Task: estimate the r2SCAN meta-GGA result for AgGaMg2S4 in I-42m, no. 121.
Answer: m_h* (harmonic average over directions) 1.988 m₀ and highest Gamma-point phonon wavenumber of the calculated cell 355.7 cm-1

Q: What does DFT-LDA give for CdIn2SeTe3 in P1?
A: The m_h* (harmonic average over directions) is 0.140 m₀.

Task: estimate the r2SCAN meta-GGA result for PdRb2SSe in C2/m, no. 12 (remark: doubtful).
Answer: m_h* (harmonic average over directions) 1.738 m₀

Q: What does r2SCAN meta-GGA give for P2Zn in Pna21, no. 33?
A: The m_h* (harmonic average over directions) is 0.412 m₀.
In experiments on P2Zn (P21/c), the hole mass is 4.27 m_e (along a, exciton reflectivity and transmission spectra).

Task: estimate the r2SCAN meta-GGA result for CuSe2Y in C2/m, no. 12.
Answer: m_h* (harmonic average over directions) 0.479 m₀

Task: estimate the DFT-LDA result for Ag2LaTe4Y in P21, no. 4.
Answer: m_h* (harmonic average over directions) 0.329 m₀

Task: estimate the DFT-LDA result for LiRhSnTi in F-43m, no. 216 (remark: doubtful).
Answer: m_h* (harmonic average over directions) 1.077 m₀

Q: What does DFT (PBEsol) give for AuI2Tl in C2/m, no. 12?
A: The m_h* (harmonic average over directions) is 0.483 m₀, the VRH shear modulus G is 4.30 GPa, the Young's modulus (Voigt–Reuss–Hill average) is 11.33 GPa, the Poisson's ratio (Hill) is 0.318 and the longitudinal sound velocity v_l (polycrystalline) is 1.518 km/s.

Q: What does DFT (PBEsol) give for Al5N6Sc in P-4m2, no. 115 (remark: doubtful)?
A: The m_h* (harmonic average over directions) is 1.235 m₀.

Q: What does mBEEF give for RbK2I3 in P-3m1?
A: The m_h* (harmonic average over directions) is 1.355 m₀.

Q: What does r2SCAN meta-GGA give for AgI3Na2 in Immm, no. 71?
A: The m_h* (harmonic average over directions) is 1.272 m₀.

Task: estimate the GLLB-SC result for Mg3PbSSe3 in Pmm2, no. 25 (remark: doubtful).
Answer: m_h* (harmonic average over directions) 0.640 m₀

Q: What does TASK give for LiHfPtIn in F-43m?
A: The m_h* (harmonic average over directions) is 0.506 m₀.

Task: estimate the DFT (PBEsol) result for Al3As2P in Imm2, no. 44.
Answer: m_h* (harmonic average over directions) 0.271 m₀, VRH shear modulus G 41.47 GPa, Young's modulus (Voigt–Reuss–Hill average) 105.5 GPa, Poisson's ratio (Hill) 0.272 and Vickers hardness H_V from an empirical formula 6.262 GPa

Q: What does r2SCAN meta-GGA give for SiGe9 in Cm?
A: The m_h* (harmonic average over directions) is 0.076 m₀.

Q: What does DFT (PBEsol) give for CdMgTe6Zn4 in P3m1, no. 156?
A: The m_h* (harmonic average over directions) is 0.266 m₀, the VRH shear modulus G is 18.87 GPa, the Young's modulus (Voigt–Reuss–Hill average) is 49.73 GPa, the elastic modulus C11 is 74.22 GPa and the elastic modulus C12 is 31.57 GPa.

Task: estimate the mBJ result for InMgNO in Pmc21, no. 26 (remark: doubtful).
Answer: m_h* (harmonic average over directions) 1.832 m₀

Task: estimate the DFT-LDA result for LuInSi2O7 in C2.
Answer: m_h* (harmonic average over directions) 2.876 m₀, VRH shear modulus G 63.99 GPa, Young's modulus (Voigt–Reuss–Hill average) 169.8 GPa, highest Gamma-point phonon wavenumber of the calculated cell 1111 cm-1, mixing enthalpy with respect to C2/m In2Si2O7 and C2/m Lu2Si2O7 5.902 meV/atom and Poisson's ratio (Hill) 0.326

Task: estimate the GLLB-SC result for MgHgZn2Se4 in P-4m2.
Answer: m_h* (harmonic average over directions) 0.311 m₀

Q: What does GLLB-SC give for SnSiS4 in I-4?
A: The m_h* (harmonic average over directions) is 0.968 m₀.

Task: estimate the mBJ result for AlGaN2 in R3m, no. 160.
Answer: m_h* (harmonic average over directions) 0.703 m₀

Task: estimate the DFT (PBEsol) result for RbBiSeTe in R3m (remark: doubtful).
Answer: m_h* (harmonic average over directions) 1.104 m₀

Q: What does r2SCAN meta-GGA give for BrPZn2 in P-4m2, no. 115 (remark: doubtful)?
A: The m_h* (harmonic average over directions) is 0.494 m₀.

Task: estimate the OFR2 result for Ca3Se8Sr in P2, no. 3 (remark: doubtful).
Answer: m_h* (harmonic average over directions) 0.836 m₀